First-principles data

Q: What does r2SCAN give for a thin film exposing the (110) face of In1 Sb1 (roughly 11 Å in thickness, outermost Sb sites occupied by P)?
A: The conduction band minimum below the vacuum level is 4.3 eV.

Q: What does PBE give for the (11-20) surface of P1 Sn1 (P-3m1) (4.2 Å thick)?
A: The conduction band minimum below the vacuum level is 4.4 eV.

Task: estimate the r2SCAN result for the (11-20) surface of wurtzite SiGe (P63mc) (5.9 Å film, hydrogen-capped).
Answer: conduction band minimum below the vacuum level 2.8 eV

Q: What does PBE give for the (010) surface of O5 Ta2 (Cmmm) (19.7 Å thick)?
A: The conduction band minimum below the vacuum level is 4.6 eV.
In the lab, O5 Ta2 (phase not stated) shows an electron affinity of 3.3 eV.

Task: estimate the r²SCAN+rVV10 result for the (110) surface of AlSb (F-43m) (8.7 Å film).
Answer: conduction band minimum below the vacuum level 4.2 eV
Experiment gives it an electron affinity of 3.6 eV ((110) face, photoelectric threshold minus the band gap).

Task: estimate the r²SCAN+rVV10 result for an ultrathin sheet of rhombohedral BN (2 monolayers) (remark: doubtful).
Answer: conduction band minimum below the vacuum level 1.1 eV
In the lab, BN (cubic, F-43m) shows an electron affinity of -0.3 eV.

Q: What does LDA+U give for the (110) surface of Mg1 O6 V2 (C2/m) (9.8 Å thick)?
A: The conduction band minimum below the vacuum level is 4.9 eV.

Q: What does HSE06 give for the (100) surface of Bi2 Ca2 O1 Sr2 (Imm2) (4.8 Å thick)?
A: The conduction band minimum below the vacuum level is 1.8 eV.

Task: estimate the PBE result for the (10-10) surface of ordered Si0.5Sn0.5 (P63mc) (3.7 Å slab, dangling bonds saturated with H).
Answer: conduction band minimum below the vacuum level 3.4 eV

Task: estimate the PBEsol result for the (100) surface of matlockite-type BaFI (P4/nmm) (9.2 Å thick).
Answer: conduction band minimum below the vacuum level 1.5 eV

Task: estimate the PBE result for the (100) surface of tetragonal WO3 (P4/ncc) (7.9 Å thick).
Answer: conduction band minimum below the vacuum level 6.7 eV
In the lab, WO3 (P21/c) shows an electron affinity of 6.4 eV.

Q: What does PBE give for the (100) surface of B1 Ge1 Li1 O4 (I-4) (11.4 Å thick)?
A: The conduction band minimum below the vacuum level is 3.8 eV.

Task: estimate the HSE06@PBE result for the (11-20) surface of Ge1 Mg1 N2 (P3m1) (8.1 Å thick).
Answer: conduction band minimum below the vacuum level 4.0 eV

Task: estimate the LDA result for a sheet of In2SeS (R3m) (2 layers).
Answer: conduction band minimum below the vacuum level 4.8 eV

Task: estimate the r2SCAN result for the (010) surface of Al1 Ga1 In1 P3 (Cm) (5.9 Å thick).
Answer: conduction band minimum below the vacuum level 4.8 eV

Task: estimate the AM05 result for a sheet of Bi2Te3 (R-3m) (2 layers).
Answer: conduction band minimum below the vacuum level 4.3 eV
In the lab, Bi2Te3 (R-3m) shows an electron affinity of 5.2 eV.

Task: estimate the revTPSS result for the (001) surface of Ba2 O3 Zn1 (C2/c) (18.7 Å thick).
Answer: conduction band minimum below the vacuum level 1.4 eV

Task: estimate the PBE result for the (11-20) surface of Hg2 Mg1 S2 Se1 (P3m1) (6.4 Å thick).
Answer: conduction band minimum below the vacuum level 4.4 eV

Q: What does HSE06@PBE give for an ultrathin sheet of ordered MoS1.5Se0.5 (Cm) (1-layer-thick film) (remark: doubtful)?
A: The conduction band minimum below the vacuum level is 3.8 eV.

Task: estimate the PBE result for the (11-20) surface of C2 Pt1 Rb2 (P-3m1) (8.2 Å thick).
Answer: conduction band minimum below the vacuum level 1.9 eV

Task: estimate the LDA result for the (11-20) surface of ordered Cd0.5Zn0.5O (P3m1) (6.8 Å thick).
Answer: conduction band minimum below the vacuum level 5.3 eV

Task: estimate the PBEsol result for the (11-20) surface of Al1 As2 Au1 Li2 (R3m) (4.3 Å thick).
Answer: conduction band minimum below the vacuum level 2.8 eV

Q: What does HSE06 give for the (11-20) surface of As3 Ga1 In2 (P3m1) (4.3 Å thick)?
A: The conduction band minimum below the vacuum level is 3.4 eV.

Task: estimate the LDA result for the (11-20) surface of ordered Mg0.75Zn0.25O (R-3m) (7.5 Å thick).
Answer: conduction band minimum below the vacuum level 3.7 eV